compound & space group & system & observed & method & remark & result \\
\hline
HfCo2B2 & I4/mmm & (100) surface, 5.1 Å film & - & DFT (LDA) & - & density of states within about 0.2 eV of the Fermi energy 0.700 states/eV per atom \\
Ga$_{4}$O$_{8}$Si(110) & #12 & 8.5-Å-thick slab & - & DFT-HSE06 & - & ionization potential 8.45 eV \\
Ba$_{2}$In$_{2}$O$_{5}$ & #25 & neutral H interstitial, 36-atom simulation cell & - & DFT-r2SCAN & - & total spin magnetic moment of the cell 1 μ_B; maximum local spin moment 0.151 μ_B \\
TiGeTe4 & - & sheet & - & DFT-PBEsol & - & ionization potential 4.44 eV \\
Cl$_{6}$Cs$_{2}$MnTl(110) & #225 & 7.5-Å-thick slab & - & SevenNet-l3i5 (machine-learned potential) & - & surface formation energy 0.07 J m-2 \\
zircon-type AsO$_{4}$Y & #141 & - & volume = 12.40 Å³/atom (diffraction) & DFT (LDA) & - & average volume per atom 12.6 A^3/atom \\
β-AgGaO$_{2}$(010) & - & 7.1-Å-thick slab & - & EV93 & - & electron affinity 4.38 eV \\
GaPd$_{2}$SiSr & #129 & neutral Pd-site vacancy (4-fold site), 40-atom simulation cell & - & DFT-r2SCAN & - & mean outward relaxation of the nearest neighbours around the defect -0.015 angstrom; maximum host-atom displacement Δr$_{max}$ 0.076 angstrom \\
AlFe$_{3}$ & - & (10$\bar{1}$0)-cut slab, ~9 Å slab cut parallel to the {10-10} planes of the hexagonal parent structure & - & DFT-r2SCAN & - & theoretical E$_{gap}$ 0.00 eV \\
Cu$_{7}$NiZn$_{4}$ & #2 & neutral Zn-site vacancy (site 2 of 2), 24-atom simulation cell & - & DFT-r2SCAN & - & mean outward relaxation of the nearest neighbours around the defect -0.037 angstrom; maximum host-atom displacement Δr$_{max}$ 0.134 angstrom \\
Fe6CSi2 & P-62m & As substituting for Si, 1 in 6 & - & DFT-r2SCAN & - & a-axis length 6.145 angstrom; length of lattice vector c 2.908 angstrom; mean dopant–neighbour distance over the 9 closest atoms 2.422 angstrom; per-atom volume change ΔV/V$_{0}$ 0.993 % \\
cubic CaF$_{6}$Zr(001) & - & 8.5-Å-thick slab & - & DFT-HSE06 & - & theoretical E$_{gap}$ 9.10 eV \\
NiPt$_{5}$(010) & #65 & 5.8-Å-thick slab & - & DFT-HSE06 & doubtful: it includes the strain energy of another functional's geometry & surface formation energy 1.74 J m-2 \\
BiLaTeY(11$\bar{2}$0) & #160 & 4.5-Å-thick slab & - & DFT (LDA) & - & density of states within about 0.2 eV of the Fermi energy 0.722 states/eV per atom \\
CGe$_{5}$Si$_{2}$ & #8 & - & - & r2SCAN+rVV10 & - & density of states within about 0.4 eV of the Fermi energy 0.054 states/eV per atom \\
Ni$_{6}$Sc$_{2}$Si(0001) & #164 & 5.3-Å-thick slab & - & SG4 & doubtful: it includes the strain energy of another functional's geometry & surface formation energy 1.85 J m-2 \\